BiSb [P2/m], (001) surface, 12.8 Å film / PBEsol / electron work function: 4.22 eV
CaGe(001) surface [Cmcm], 11.8 Å thick / r²SCAN / specific surface energy: 0.73 J/m2
Ta3Zr2NbSn2 [Pm] / PBE / near-Fermi-level density of states (DOS, window half-width ≈ 0.4 eV): 1.139 states/eV per atom / formation energy referenced to the Pmm2 phases of Ta$_3$Nb$_3$Sn$_2$ and Ta$_3$Zr$_3$Sn$_2$: 10.93 meV atom⁻¹
In3Ga3Se2Te4 [Cm] / PET-OMat-S+D3(BJ) (machine-learned potential) / lowest q = 0 optical phonon frequency ν$_{opt}$ (minus sign if imaginary): 34.01 cm-1
SnZnSe2 [R3m], sheet, 1 layer / HSE03 (remark: doubtful) / EA: 4.94 eV
Cd$_4$TeSe$_3$ [Pm$\bar{3}$m] / PET-OMat-S (machine-learned potential) / formation energy per atom: -0.41 eV atom⁻¹
Tl$_2$O [R$\bar{3}$m] / rVV10 / atomic volume: 23.9 Å^3/atom; vs experimental value: volume = 22.51 Å³/atom (diffraction)
KNaF$_2$ [R$\bar{3}$m] / HSE06@PBE / theoretical electronic band gap: 8.35 eV